DFT (r2SCAN) predicts that a neutral Ba-site vacancy (V_Ba) in BaYPt₂P₂ (P3̄m1) (24-atom cell) has a density of states within about 0.4 eV of the Fermi energy of 0.502 states/eV per atom.

SCAN+rVV10 predicts that Ca₂PtPd₃Si₄ (P4̄m2) has a density of states within about 0.4 eV of the Fermi energy of 0.429 states/eV per atom.

hybrid DFT (HSE06) gives the (100) surface of SrBe2PAs (I4mm) (3.7 Å film) (remark: doubtful: the cells may differ in a second way, such as a distortion that only some of them made, so their differences needn't come from the stated change) a calculated band gap E_g of 2.09 eV.

DFT (PBEsol) predicts that Cu₂CdSnBi₂ (P4̄m2) has a D_calc of 9.393 g/cm^3, a mean nearest-neighbor separation of 2.809 Å, an average bond length from Sn to its 4 closest atoms of 2.798 Å and an average bond length from Cd to its 4 closest atoms of 2.830 Å.

hybrid DFT (HSE06) predicts that a neutral In-site vacancy (V_In) (next to 1 Ag, 6 In and 5 Ni) in Ni₅AgIn₉ (P31m) (30-atom cell, from the pure elements) (remark: doubtful: it includes the strain energy of another functional's geometry) has a formation energy of 1.70 eV.

optB88-vdW predicts that Sn substituting for Mg (Sn_Mg) in Mg₂C₃ (C2/m) (1 in 24) (remark: doubtful: it includes the strain energy of another functional's geometry) has a substitution energy E_sub of 3.29 eV.

DFT (r2SCAN) gives Ge substituting for Sb (site 2 of 4) in Ga5Al2P3Sb4 (Cm) (1 in 12) an a of 7.121 Å, a b of 4.113 Å, a lattice constant c of 23.81 Å, a mean dopant–neighbour distance over the 4 closest atoms of 2.421 Å and a relative change in volume per atom of -1.429 %.

PBEsol+DMFT gives the (101̄1) Nb₇Fe₆ mu phase surface (4.2 Å film) a calculated band gap E_g of 0.00 eV.

DFT (r2SCAN) predicts that the (110) Sc₄HfRu surface (P4/mmm) (6.8 Å film) has a vacuum work function of 3.48 eV.

DFT (PBEsol) gives a neutral Cl vacancy (1-fold site) in K2NbCl6 (P4/mnc) (36-atom cell) a density of states within about 0.4 eV of the Fermi energy of 0.790 states/eV per atom.

HSE06+D3 predicts that a 2D form of ZrSe₂ (P6₃mc) (3 layers) (remark: doubtful) has an electron affinity (EA) of 5.08 eV. As measured, ZrSe2 (P-3m1) has an electron affinity of 5.02 eV ((001) face, photoemission threshold minus known band gap).

DFT (r2SCAN) gives the (010) Ti₆RuCu₅ surface (Cmm2) (6.5 Å film) a mean nearest-neighbor separation of 2.487 Å, a geometric slab thickness excluding atomic radii of 4.369 Å and a shortest interatomic contact of 2.383 Å.